orthorhombic CrVO₄; a learned potential, at 300 K with vibrations, on a structure that the potential relaxed and DFT didn't; volume at 300 K from a machine-learned potential including vibrational effects: 11.49 Å³/atom; vs experiment: volume = 11.38 Å³/atom (diffraction)
Ti₅CN₄ in R3̄m; a learned potential, at 300 K with vibrations, on a structure that the potential relaxed and DFT didn't; volume at 300 K from a machine-learned potential including vibrational effects: 9.60 Å³/atom
GaHf₃N₂ in P6₃/mmc; a learned potential, at 300 K with vibrations, on a structure that the potential relaxed and DFT didn't; volume at 300 K from a machine-learned potential including vibrational effects: 14.19 Å³/atom
NbO in Pm-3m; a learned potential, at 300 K with vibrations, on a structure that the potential relaxed and DFT didn't; volume at 300 K from a machine-learned potential including vibrational effects: 12.39 Å³/atom; vs experiment: volume = 12.44 Å³/atom (diffraction)